First-principles data

* CuZn3InS5 (space group P1): DD-r2SCANH with spin-orbit coupling excess of the least direct gap over the band gap by DD-r2SCANH 0.00 eV
* tetragonal CuIn<sub>2</sub>AsTe<sub>2</sub> (space group I-4m2): r2SCAN+rVV10 shear modulus 24 GPa, Young's modulus 62 GPa
* orthorhombic ZnBeO<sub>2</sub> (space group Pna2<sub>1</sub>): DFT-HSE06 calculated least direct gap 4.82 eV
* zinc-blende aluminium arsenide: r2SCAN, harmonic lowest optical phonon at Γ (negative if imaginary) by r2SCAN 358 cm⁻¹, highest phonon at Γ without the LO shift by r2SCAN 358 cm⁻¹, lowest phonon among the waves that double the cell (negative if imaginary) by r2SCAN 79 cm⁻¹, most imaginary phonon (negative, or 0 if there is none) by r2SCAN 0 cm⁻¹, top of the phonon spectrum by r2SCAN 399 cm⁻¹, mean phonon frequency by r2SCAN 240 cm⁻¹ [measured: highest zone-centre phonon = 363 cm⁻¹ (zinc blende, Raman)]
* orthorhombic Ba<sub>3</sub>InAs<sub>3</sub> (space group Pnma), (101) face: r2SCAN+rVV10 surface energy 0.59 J/m2
* Li3MgZn (space group R3m), (0001) surface: DFT-r2SCAN surface energy 0.64 J/m2
* NdAsO4 (space group I41/a): DFT-r2SCAN formation energy -2.57 eV/atom
* GaGeO3 (space group P-31m), temperature: 300, mass of: Ga, mass: 280.0: Boltzmann equation in the hybrid HSE06, with Ga's mass set to 280 share of the lattice thermal conductivity that is tunnelling between modes at 300 K by the Boltzmann equation in HSE06, with one element's mass changed 1.43 %, share of the heat-carrying phonons' scattering that is by four-phonon collisions at 300 K by the Boltzmann equation in HSE06, with one element's mass changed 3.9 %, free path beyond which half of the heat is carried at 300 K by the Boltzmann equation in HSE06, with one element's mass changed 467.3 nm, lattice thermal conductivity along a at 300 K by the Boltzmann equation in HSE06, with one element's mass changed 22.31 W/(m K), lattice thermal conductivity along b at 300 K by the Boltzmann equation in HSE06, with one element's mass changed 22.31 W/(m K), lattice thermal conductivity along c at 300 K by the Boltzmann equation in HSE06, with one element's mass changed 16.05 W/(m K)
* monoclinic tellurium pentoxide (Te<sub>2</sub>O<sub>5</sub>) (space group P2<sub>1</sub>): DFT-r2SCAN volume 14.2 Å³/atom [measured: volume = 13.85 Å³/atom (diffraction)]
* orthorhombic lead bromide chloride (PbBrCl) (space group Pnma): r2SCAN+rVV10 shear modulus 16 GPa, Young's modulus 41 GPa
* tetragonal MgZn<sub>3</sub>Te<sub>4</sub> (space group I-42m), temperature: 900, bands: hse06, doping: 19: Boltzmann transport with scattering in proportion to the density of states (r2SCAN's bands fitted to HSE06's, with spin-orbit coupling) Seebeck coefficient with 10¹⁹ electrons per cm³ at 900 K, with scattering in proportion to the density of states -142 μV/K, Seebeck coefficient with 10¹⁹ holes per cm³ at 900 K, with scattering in proportion to the density of states 370 μV/K
* CdZn4O5 (space group Cmc21): DFT-r2SCAN density 6.00 g/cm³, energy above competing phases 20 meV/atom, cohesive energy 3.66 eV/atom
* tetragonal Y<sub>5</sub>Sb<sub>4</sub>S (space group I4/m), (001) face: r2SCAN+rVV10 surface energy 0.70 J/m2
* orthorhombic Tm<sub>4</sub>HgS<sub>2</sub> (space group Cmcm): DFT-r2SCAN resistivity at 300 K 69.1 μΩ cm
* orthorhombic IrVO<sub>5</sub> (space group Pnma), double counting: following, kelvin: 600, wavelength: 365: r2SCAN+DMFT at 600 K with no U on the anions, paramagnetic, from the conductivity under 0.5 eV plasma energy of the conductivity under 0.5 eV by DMFT 2.65 eV
* triclinic CaEuTbNbO<sub>6</sub> (space group P-1): DFT-HSE06 (remark: 4f levels left out) calculated least direct gap 1.49 eV
* orthorhombic K<sub>2</sub>LiInAs<sub>2</sub> (space group Cmce): HSE06 with spin-orbit coupling calculated band gap 1.27 eV
* tetragonal Ag<sub>3</sub>InGa<sub>2</sub>Se<sub>6</sub> (space group I-4), (106) face: r2SCAN+rVV10 surface energy 0.51 J/m2
* hexagonal indium(II) telluride (InTe) (space group P6<sub>3</sub>/mmc): optB86b-vdW density 5.58 g/cm³, energy above competing phases 14 meV/atom [measured: InTe (I4/mcm): density = 6.29 g/cm³ (298 K)]
* Sc2Zr5O13 (space group R3): Boltzmann equation in r2SCAN share of the lattice thermal conductivity that is tunnelling between modes at 300 K by the Boltzmann equation in r2SCAN 60.95 %, ratio of the best direction's lattice thermal conductivity to the worst's at 300 K by the Boltzmann equation in r2SCAN 1.16, lattice thermal conductivity in r2SCAN at 300 K in the worst direction 1.81 W/(m K), mean width of the phonons, as a share of their frequency, at 300 K by the Boltzmann equation in r2SCAN 6.50 %, mean lattice thermal conductivity at 300 K by the Boltzmann equation in r2SCAN 1.90 W/(m K)
* trigonal Ti<sub>2</sub>SnO<sub>6</sub> (space group P-31m): DFT-HSE06 calculated least direct gap 3.96 eV
* monoclinic GeSb<sub>2</sub>O<sub>5</sub> (space group C2/c): DFT-HSE06 magnetic moment 0.00 μB/atom
* monoclinic VSbO<sub>5</sub> (space group Cc): DFT-r2SCAN electronic permittivity by r2SCAN 4.42
* RbZn4P3 (space group P4/mmm): r2SCAN+rVV10 formation energy -0.40 eV/atom